Computed values

Crystal  Symmetry  System  Functional  Remark  Mean atomic volume [Å³ per atom]  measured
Ba4AlGa3Si4H4  #156  -  MACE-MPA-0 (machine-learned potential)  -  20.9  -
Ti2CoCu  #123  +1% equibiaxial strain in (100)  EAM (force field)  -  14.5  -
ScNbH2  Pmmm  +3.6% biaxial strain in the (100) plane  PET-MAD-S 1.6 (machine-learned potential)  -  12.3  -
Mg2STe  #156  -2% equibiaxial strain in (11-20)  PBEsol  -  27.0  -
CdCuAl4O8  #216  +1% equibiaxial strain in (001)  PBE  -  10.4  -
Ga4N3Sb  #156  P = 1 GPa  rev-vdW-DF2  -  15.2  -
AuAg  #187  -  MS2  -  17.0  -
InGa2As3  I-4m2  +1.2% biaxial strain in the (001) plane  PBEsol  -  24.8  -
Mn9FeGa16  #160  -  PBE  -  14.5  -
CsPbI2Br  #47  Pmmm prior to relaxation  revPBE+D3(BJ)  -  43.7  CsPbI2Br (P21/m): volume 48.16 Å³/atom (295 K, diffraction)
TiTaW2Mo4  P4/mmm  -  PBEsol  -  15.6  -
SnGe3Si8  #156  -1.2% equibiaxial strain in (0001)  GFN1-xTB (tight binding)  -  22.8  -
Sc2Ru3Ni3C2  P-4m2  +1% biaxial strain in the (001) plane  PBE  -  12.8  -
NbW  Cmmm  -  PBEsol  -  16.4  -
rock-salt lead telluride  #225  -  PBEsol  doubtful  33.2  volume 33.36 Å³/atom (120 K, diffraction)
RuWO5  #38  -0.75% equibiaxial strain in (100)  PET-OMat-S (machine-learned potential)  -  13.2  -
Ti2PbC  #194  -1.5% equibiaxial strain in (0001)  PET-OMAD-S (machine-learned potential)  -  14.9  -
yttrium monotelluride  #187  +2.25% equibiaxial strain in (0001)  SCAN  -  30.4  unstrained YTe (Fm-3m): volume 28.30 Å³/atom (diffraction)
AuGa2  Fm-3m  -  PBE  -  19.9  volume 18.57 Å³/atom (diffraction)
ZrTi3O8  #6  [100] axis strained uniaxially by +1%  PBEsol  -  17.6  -
ZrWMo2Se2Te6  #6  -  rev-vdW-DF2  -  25.2  -
ZrNbF6  Fm-3m  +0.5% biaxial strain in the (111) plane  SevenNet-l3i5 (machine-learned potential)  -  19.1  -
Fe2Co2Ni3  I4mm  -  PET-OMat-S (machine-learned potential)  -  11.0  -
HZO  #123  -  r²SCAN  -  10.8  -